When YMgAl (Imma, No. 74) is calculated with r²SCAN, the resistivity ρ at 300 K is 25.2 μΩ cm.
We ran GGA-PBEsol on La₂PdZnAs₂O₂ (P4̄m2, No. 115) and found that its volume is 18.1 Å^3/atom.
We ran TPSS on Pb4CdSTe4 (R-3m) (at 2 GPa) and found that its theoretical Eg^dir is 0.686 eV.
When MgYCo4 (F-43m) is calculated with r2SCAN+rVV10, the N(E) within ~0.2 eV of EF is 1.042 states/eV per atom, the spin polarisation near the Fermi level is -63.15 % and the largest local spin magnetic moment μ_spin is 1.691 μ_B. In experiments on it, the ordered moment is 1 μB (for Co, spontaneous magnetization per Co atom).
When Hf₄Ti₄BiAsSb₂ (Amm2, No. 38) is calculated with optB86b-vdW (remark: doubtful: it includes the strain energy of another functional's geometry), the enthalpy of formation is -0.49 eV atom⁻¹.
We ran r²SCAN on WNbSiGe (Pmm2, No. 25) and found that its N(E) within ~0.2 eV of EF is 0.525 states/eV per atom.
We ran r2SCAN+SOC on LaPtNi (Imma) and found that its N(E) within ~0.2 eV of EF is 0.490 states/eV per atom.
When Ti₇Au (P4/mmm, No. 123) is calculated with LAK, the N(E) within ~0.2 eV of EF is 1.279 states/eV per atom.
We ran PET-OMat-S+D3(BJ) (machine-learned potential) on MgCdSTe (P3m1, No. 156) ([0001] axis strained uniaxially by +1%) and found that its volume is 28.7 Å^3/atom.
When HgMn₄S₂Te₃ (R3m, No. 160) is calculated with PBEsol+DMFT (remark: not the ground state), the theoretical energy gap is 1.16 eV.
We ran r²SCAN on MgCd₂S₃ (Immm, No. 71) (+3% shear deformation between [010] and [001]) (remark: without LO-TO splitting) and found that its highest-frequency Γ mode without LO–TO splitting is 262 cm⁻¹.
When Ti₆GeSi (P6̄m2, No. 187) is calculated with r2SCAN+SOC, the enthalpy of formation is -0.47 eV atom⁻¹.
We ran SCAN on HfRhAu2 (P4/mmm) and found that its N(E) within ~0.2 eV of EF is 0.703 states/eV per atom and its average Fermi velocity is 3.288 10⁵ m/s.
When YInSTe (R3m, No. 160) is calculated with LDA, the volume is 27.6 Å^3/atom.
We ran r²SCAN on HfNiCuIn (F4̄3m, No. 216) and found that its bulk modulus K is 151 GPa.
When Sn₂Bi₂STe₄ (R3m, No. 160) is calculated with HSE, the theoretical energy gap is 0.59 eV.
We ran r2SCAN+D4 on Sr₂ZnTeO₆ (C2/m, No. 12) (remark: doubtful) and found that its hole effective mass (harmonic mean over directions) is 1.164 m₀.
We ran HSE12 on TaNbAu (P4/nmm) and found that its volume is 17.6 Å^3/atom.
When Li₃BiSe₃S (Cm, No. 8) is calculated with RS-DDH, the theoretical energy gap is 1.69 eV.
We ran rVV10 on ZnSb₂Se (R3m, No. 160) and found that its volume is 30.0 Å^3/atom.
We ran PET-OMAD-S (machine-learned potential) on γ-MoC (P6̄m2, No. 187) (ε_biax = +2% in the (0001) plane, all other strains zero) (remark: without LO-TO splitting) and found that its highest-frequency Γ mode without LO–TO splitting is 561 cm⁻¹.
We ran rSCAN on LaYS2 (R3m) and found that its N(E) within ~0.2 eV of EF is 0.249 states/eV per atom and its average Fermi velocity is 3.827 10⁵ m/s.
We ran GGA-PBEsol on Co₂Ni (P3̄m1, No. 164) and found that its N(E) within ~0.4 eV of EF is 1.105 states/eV per atom, its spin polarisation near the Fermi level is -60.20 %, its maximum zone-centre vibrational frequency of the computational cell is 286.6 cm⁻¹ and its largest local spin magnetic moment μ_spin is 1.660 μ_B.
When Ag₃PS₄ (Pmn2₁, No. 31) ((100) plane strained biaxially by +0.5%) is calculated with SCAN+rVV10, the theoretical Eg^dir is 1.399 eV. As measured, unstrained Ag3PS4 (Pmn21) has a band gap of 2.43 eV (powder, diffuse reflectance).